{"compound": "tetragonal RbVOF3", "space_group": "P4mm", "method": "r2SCAN+rVV10", "largest atomic magnetic moment [Bohr magnetons]": 0.72, "magnetic polarization J [T]": 0.00, "FM stabilisation energy against the most favourable competing order [meV per magnetic atom]": -29}
{"compound": "monoclinic Mn3Br4Cl4", "space_group": "C2/m", "method": "r2SCAN+rVV10", "largest atomic magnetic moment [Bohr magnetons]": 4.39, "magnetic polarization J [T]": 0.13, "Fermi-level spin polarization magnitude [%]": 18, "FM stabilisation energy against the most favourable competing order [meV per magnetic atom]": -7}
{"compound": "MnPdHg8", "space_group": "Pm-3m", "method": "r2SCAN meta-GGA", "largest atomic magnetic moment [Bohr magnetons]": 3.92, "magnetic polarization J [T]": 0.00, "Fermi-level spin polarization magnitude [%]": 0.0, "FM stabilisation energy against the most favourable competing order [meV per magnetic atom]": -74}
{"compound": "monoclinic CrNiRh", "space_group": "P2/m", "method": "r2SCAN meta-GGA", "largest atomic magnetic moment [Bohr magnetons]": 2.80, "magnetic polarization J [T]": 0.00, "Fermi-level spin polarization magnitude [%]": 0.0, "FM stabilisation energy against the most favourable competing order [meV per magnetic atom]": -137.3}
{"compound": "full-Heusler Co2VSn", "expt.": "saturation moment per atom 0.302 μB (L2_1 Heusler)", "method": "r2SCAN meta-GGA", "largest atomic magnetic moment [Bohr magnetons]": 1.20, "magnetic polarization J [T]": 0.66, "Fermi-level spin polarization magnitude [%]": 100, "FM stabilisation energy against the most favourable competing order [meV per magnetic atom]": 82}
{"compound": "V4Se4S5I4", "space_group": "P4/nmm", "method": "r2SCAN+rVV10", "largest atomic magnetic moment [Bohr magnetons]": 1.32, "magnetic polarization J [T]": 0.00, "FM stabilisation energy against the most favourable competing order [meV per magnetic atom]": -45}
{"compound": "Ba3Ni4O12", "space_group": "P-6m2", "method": "r2SCAN meta-GGA", "largest atomic magnetic moment [Bohr magnetons]": 0.35, "magnetic polarization J [T]": 0.09, "Fermi-level spin polarization magnitude [%]": 98, "FM stabilisation energy against the most favourable competing order [meV per magnetic atom]": 5}
{"compound": "tetragonal EuCuSF", "space_group": "P4/nmm", "method": "r2SCAN meta-GGA", "remark": "the magnetic order is undecided", "largest atomic magnetic moment [Bohr magnetons]": 6.72, "magnetic polarization J [T]": 1.25, "FM stabilisation energy against the most favourable competing order [meV per magnetic atom]": 0.0}
{"compound": "orthorhombic ordered CrSBr0.5Cl0.5", "space_group": "Pmm2", "method": "r2SCAN+rVV10", "largest atomic magnetic moment [Bohr magnetons]": 2.77, "magnetic polarization J [T]": 0.55, "FM stabilisation energy against the most favourable competing order [meV per magnetic atom]": 0.0}
{"compound": "cubic CsCr2Cl6", "space_group": "Fd-3m", "method": "DFT (PBE)", "largest atomic magnetic moment [Bohr magnetons]": 3.08, "magnetic polarization J [T]": 0.32, "Fermi-level spin polarization magnitude [%]": 100, "FM stabilisation energy against the most favourable competing order [meV per magnetic atom]": 22}
{"compound": "tetragonal Ba2Zr2Fe2As4O", "space_group": "I4/mmm", "method": "r2SCAN meta-GGA", "largest atomic magnetic moment [Bohr magnetons]": 2.95, "magnetic polarization J [T]": 0.00, "Fermi-level spin polarization magnitude [%]": 0.0, "FM stabilisation energy against the most favourable competing order [meV per magnetic atom]": -280}
{"compound": "wurtzite MnO", "expt.": "MnO (rocksalt with rhombohedral distortion below the Neel temperature, Fm-3m): ordered moment 4.892 μB (for Mn)", "method": "r2SCAN+U", "largest atomic magnetic moment [Bohr magnetons]": 4.01, "magnetic polarization J [T]": 0.00, "FM stabilisation energy against the most favourable competing order [meV per magnetic atom]": -138.6}
{"compound": "RbEuNb2O6", "space_group": "Fm-3m", "method": "r2SCAN meta-GGA", "largest atomic magnetic moment [Bohr magnetons]": 6.78, "magnetic polarization J [T]": 0.60, "Fermi-level spin polarization magnitude [%]": 16, "FM stabilisation energy against the most favourable competing order [meV per magnetic atom]": 1}
{"compound": "tetragonal CsMn2P2", "space_group": "I4/mmm", "expt.": "ordered moment 2.94 μB (for Mn, 3.5 K, neutron powder diffraction)", "method": "r2SCAN+rVV10", "largest atomic magnetic moment [Bohr magnetons]": 3.47, "magnetic polarization J [T]": 0.00, "Fermi-level spin polarization magnitude [%]": 0.0, "FM stabilisation energy against the most favourable competing order [meV per magnetic atom]": -257}
{"compound": "monoclinic Mn3Ga2O8", "space_group": "C2/m", "method": "r2SCAN meta-GGA", "largest atomic magnetic moment [Bohr magnetons]": 3.21, "magnetic polarization J [T]": 0.00, "FM stabilisation energy against the most favourable competing order [meV per magnetic atom]": -39}
{"compound": "tetragonal ReFeAl2", "space_group": "P4/nmm", "method": "r2SCAN meta-GGA", "largest atomic magnetic moment [Bohr magnetons]": 1.05, "magnetic polarization J [T]": 0.00, "Fermi-level spin polarization magnitude [%]": 0.0, "FM stabilisation energy against the most favourable competing order [meV per magnetic atom]": -21}